DFT-LDA run on B-type Sc2O3 [C2/m, No. 12], N-on-O substitution (N(O)) (site 2 of 5), 1 of 18 replaced finished: net magnetic moment of the simulation cell (spin only) = 1 μ_B, maximum atom-resolved spin moment = 0.696 μ_B
MACE-MPA-0 (machine-learned potential) run on Pb5S4Se [C2/m, No. 12] finished: K0 = 48 GPa
DFT-LDA run on BP, isolated sheet finished: valence band maximum below the vacuum level = 5.27 eV
DFT (PBEsol) run on Ru4GeSi3 [R3, No. 146], neutral Ge-on-Si antisite defect (Ge(Si)), 32-atom cell, μi = μi(pure element) finished: E_form = 0.83 eV
DFT (PBE) run on TaNbAsP [Pc, No. 7] finished: formation energy from the elements = -0.79 eV per atom
DFT (PBEsol) run on Ni2NH [P-4m2, No. 115] finished: DOS within ~0.4 eV of EF = 0.340 states/eV per atom
MACE-MPA-0 (machine-learned potential) run on CaMg2Ni3H9 [P-3m1, No. 164] finished: isotropic shear modulus μ (Hill approximation) = 41.89 GPa, Young's modulus (Voigt–Reuss–Hill average) = 109.4 GPa, max. Γ phonon freq. (computed cell) = 1548 cm⁻¹, formation energy referenced to the R-3m phases of CaNiH3 and MgNiH3 = 3.849 meV atom⁻¹, ν_VRH = 0.306, longitudinal sound velocity vl (polycrystalline) = 6.263 km/s
PBE+D3(BJ) run on Ga5AlP6 [P3m1, No. 156], neutral Ga-on-P antisite defect (Ga(P)) (site 2 of 6), 36 atoms/cell finished: calculated largest energy gap near the Fermi level = 0.530 eV, calculated electronic gap between occupied and empty levels = 0.000 eV
r²SCAN+rVV10 run on PbSnO2 [I-4m2, No. 119], isolated sheet, 1 monolayer finished: formation energy from the elements = -1.27 eV per atom
SevenNet-0+D3(BJ) (machine-learned potential) run on In2AlGaP3As [Amm2, No. 38], neutral P-site vacancy (V(P)) (next to 1 Al, 1 Ga and 2 In), 32-atom cell, μi = μi(pure element) finished: E_form = 2.31 eV
DFT (PBEsol) run on hcp Zr, (10-10) facet, thickness t = 11.0 Å finished: DOS within ~0.2 eV of EF = 1.418 states/eV per atom
DFT (PBE) run on rock-salt PbSe [Fm-3m], As substituting for Se, 1 in 16 finished: a-axis lattice constant = 6.203 Å, doped-site bond distance d_avg, averaged over the 6 nearest neighbours = 3.038 Å, change in average atomic volume = -0.736 %
HSE06 hybrid DFT run on La2ZnTiO6 [R-3, No. 148], Hf-on-La substitution (Hf(La)), 1 of 6 replaced finished: calculated largest energy gap near the Fermi level = 3.254 eV, calculated electronic gap between occupied and empty levels = 0.257 eV, net magnetic moment of the simulation cell (spin only) = 1 μ_B, maximum atom-resolved spin moment = 0.760 μ_B; vs experimental value: undoped La2ZnTiO6 (P21/c): band gap = 3.9 eV (powder, diffuse reflectance)
MACE-MPA-0 (machine-learned potential) run on CsCl-type ScRh, (110) facet, thickness t = 9.0 Å finished: surface energy = 1.51 J m-2
MEAM (force field) run on Fe3Ni2 [Immm, No. 71] (remark: doubtful: it relaxed to a cell whose proportions differ from the given one's by over 8%; without LO-TO splitting) finished: highest phonon wavenumber at q = 0 (without LO–TO splitting) = 300 cm⁻¹
DFT (PBE) run on CsTlClBr [P4mm] finished: volume = 43.1 A^3/atom
DFT (PBEsol) run on Ag5Pb2O6 [P-31m, No. 162], Na-on-Ag substitution (Na(Ag)) (3-fold site), 1 of 10 replaced finished: substitution energy = -2.31 eV
r2SCAN meta-GGA run on PtSn4 [Ccce], (001) surface, 6.4 Å film finished: surface energy = 0.63 J m-2
DFT (PBEsol) run on SnGe3 [R3m], (11-20) surface, 8.3 Å film, hydrogen-capped finished: calculated electronic band gap = 0.73 eV
PBE+U run on CuZnO2 [P3m1], (11-20) surface, 9.6 Å film finished: WF = 5.74 eV
DFT (PBEsol) run on TiSi [Cmmm, No. 65] finished: DOS within ~0.2 eV of EF = 0.565 states/eV per atom, mean Fermi speed = 4.448 10⁵ m/s
TPSS run on TaNbCo4 [F-43m, No. 216] finished: DOS within ~0.4 eV of EF = 1.486 states/eV per atom, spin polarisation of the electronic states near the Fermi level = -9.73 %, maximum atom-resolved spin moment = 0.316 μ_B
DFT (PBE) run on Ag2CuAl2 [Immm, No. 71], neutral Cu-site vacancy (V(Cu)), 35 atoms/cell finished: DOS within ~0.4 eV of EF = 0.317 states/eV per atom
DFT (PBE) run on CuAu-ordered Ga2AsP [P-4m2] finished: vt (polycrystal) = 3.156 km/s, Debye temperature ΘD from the average sound velocity = 370.0 K